Calculated properties

Calculations on trigonal Se in P3121 (-2.25% biaxial strain in the (10-10) plane) with r2SCAN+D3(BJ) yield a calculated direct band gap of 1.580 eV. In the lab, unstrained Se (P3221) shows a smallest direct gap of 1.95 eV (at an unstated temperature).
With r2SCAN meta-GGA, we obtain for YCuMnGe2 in I-4m2 an E_form of -0.57 eV/atom.
Calculations on AlGeS2 in R-3m with r2SCAN meta-GGA yield an average DOS within approximately ±0.2 eV of the Fermi level of 0.183 states/eV per atom, a mean carrier speed at the Fermi energy of 7.861 10⁵ m/s, a free-carrier plasma energy averaged over all directions of 4.103 eV, an intraband plasma energy for polarisation parallel to the basal plane of 4.317 eV, an intraband plasma energy for polarisation parallel to the c axis of 3.636 eV and a ρ0λ averaged over transport directions of 24.66 10⁻¹⁶ Ω m².
Calculations on trigonal MgZn3Se3Te in P3m1 with WC yield a C33 of 103.2 GPa, a C44 of 17.68 GPa, a Poisson's ratio (Hill) of 0.326, a longitudinal acoustic velocity (polycrystalline average) of 4.160 km/s, a transverse acoustic velocity vT in polycrystalline form of 2.113 km/s and a Debye temperature from elastic constants of 242.3 K.
Calculations on tetragonal NbZrN in P4/nmm with DFT (PBEsol) yield a lowest ω_opt(Γ) (< 0 if imaginary) of 106.8 1/cm.
With BEEF-vdW, we obtain for Y2ScInN4 in P4/mmm (-0.5% biaxial strain in the (001) plane) a volume per atom of 13.6 Å^3/atom.
Calculations on cubic ZnPtAs in F-43m with SCAN yield a volume per atom of 17.1 Å^3/atom.
Calculations on tetragonal HfRuTiSi2 in I-4m2 with DFT-LDA yield an average DOS within approximately ±0.2 eV of the Fermi level of 0.555 states/eV per atom.
With DFT (PBEsol), we obtain for orthorhombic Au2CaSiS4 in Pmn21 a lowest ω_opt(Γ) (< 0 if imaginary) of 15.67 1/cm, an average high-frequency dielectric constant of 7.465 and a long-wavelength refractive index n∞ averaged over polarisation directions of 2.732.
Calculations on rhombohedral VSn2S3Se3 in R3 (+2.4% biaxial strain in the (0001) plane, other dimensions held) with r2SCAN+D3(BJ) (remark: without LO-TO splitting) yield a top zone-centre optical mode of 346 1/cm.
With HSE06+D3(BJ), we obtain for rhombohedral Bi3GaSe6 in R3m an electron effective mass of 0.20 m0.
With DFT (PBEsol), we obtain for rhombohedral MnCo2Al4 in R-3m (remark: not the ground state) a calculated VBM–CBM gap of 0.00 eV.
With LAK, we obtain for triclinic Ta8ZrNb in P-1 an average DOS within approximately ±0.4 eV of the Fermi level of 1.303 states/eV per atom.
Calculations on trigonal ReSn2S2Se4 in P3m1 with rVV10 yield a C33 of 36.23 GPa, a C44 of 8.50 GPa and a Poisson's ratio (Hill) of 0.281.
Calculations on orthorhombic Cd3S2Se in Immm with WC yield an average DOS within approximately ±0.2 eV of the Fermi level of 0.190 states/eV per atom.
Calculations on tetragonal Ti2Ga in I4/mmm with N12 yield an E_form of -0.41 eV/atom. When Ti2Ga (P63/mmc) is measured, the formation enthalpy is -117 kJ/mol (give or take 0.015, by high-temperature direct synthesis calorimetry).
With DFT (PBEsol), we obtain for rhombohedral CdHg3ZnS5 in R3m a C44 of 16.01 GPa, a Poisson's ratio (Hill) of 0.370, a longitudinal acoustic velocity (polycrystalline average) of 3.641 km/s, a transverse acoustic velocity vT in polycrystalline form of 1.654 km/s and a Debye temperature from elastic constants of 192.6 K.
Calculations on monoclinic La3H2FCl6 in Cm with r2SCAN+D3(BJ) yield a volume per atom of 23.2 Å^3/atom.
Calculations on Sc2In2Al3N7 in R3m with PET-OMat-S (machine-learned potential) yield a lowest ω_opt(Γ) (< 0 if imaginary) of 69.29 1/cm, a directionally averaged lattice thermal conductivity κL at 300 K of 6.045 W m⁻¹ K⁻¹, a lattice thermal conductivity perpendicular to the c axis at 300 K of 6.838 W m⁻¹ K⁻¹, a c-axis phonon thermal conductivity κph at T = 300 K of 4.458 W m⁻¹ K⁻¹ and an isotropic average of the lattice thermal conductivity tensor at 300 K in the absence of isotopic disorder of 6.048 W m⁻¹ K⁻¹.
With SevenNet-0+D3(BJ) (machine-learned potential), we obtain for tetragonal BaZrN2 in I-42d (remark: without LO-TO splitting) a top zone-centre optical mode of 776 1/cm.
Calculations on monoclinic Ta2RuCN2 in Pm with HSE06 hybrid DFT yield an average DOS within approximately ±0.2 eV of the Fermi level of 0.290 states/eV per atom.
Calculations on δ-WN in P-6m2 with SCAN yield a volume per atom of 10.0 Å^3/atom. Experiment gives it a volume of 10.23 Å³/atom (diffraction).
With r2SCAN meta-GGA, we obtain for hexagonal Ta4GaZnC2 in P-6m2 an e-ph resistivity at 300 K (I ∥ ab) of 22.31 μΩ-cm, a phonon-limited electrical resistivity ρc at 300 K of 67.03 μΩ-cm, a λ of 0.341 and an electron MFP at 300 K of 7.131 nm.
Calculations on monoclinic ZrW2S5Se in Cm (at 6 GPa) with rVV10 yield a lowest ω_opt(Γ) (< 0 if imaginary) of 46.43 1/cm.